With SevenNet-l3i5 (machine-learned potential), we obtain for intermetallic RhPt₂Sn₂ in P-3m1 (constrained to the RhPt₂Ga₂ lattice) a lowest ω_opt(Γ) (< 0 if imaginary) of 74.46 cm⁻¹.
Calculations on titanium orthosilicate (TiSiO₄) in I-4 with mBEEF (remark: doubtful) yield a CBM effective mass of 3.49 mₑ.
In experiments on SnSe (Fm-3m), the volume is 27.27 Å³/atom (diffraction). Calculations on tin(II) selenide (SnSe) in P6₃mc with rVV10 yield a V/N of 30.3 Å³/atom.
Calculations on ZrTiGe₂Te₂ in P4mm with DFT-HSE06 yield a bulk modulus K of 100 GPa.
Calculations on intermetallic Ba₄Zn₅Bi in C2/m with PET-MAD-S 1.6 (machine-learned potential) yield a V/N of 31.1 Å³/atom.
With DFT-r2SCAN, we obtain for ordered PbS₀.₆Se₀.₄ in R-3m (-1.5% axial strain in the [0001] direction) (remark: without LO-TO splitting) a highest Γ-point phonon frequency of 230 cm⁻¹.
Calculations on gallium aluminum nitride (Ga₆AlN₇) in R3m with r2SCAN+D4 yield a harmonic mean of the directional hole effective masses of 0.496 mₑ.
With EAM (force field), we obtain for WNi3 in Pm-3n a G_VRH of 28.24 GPa, a Young's modulus (Voigt–Reuss–Hill average) of 80.65 GPa, a C11 of 348.6 GPa, a C12 of 106.2 GPa, a C44 of 3.58 GPa and a Poisson's ratio νH in the Hill approximation of 0.428.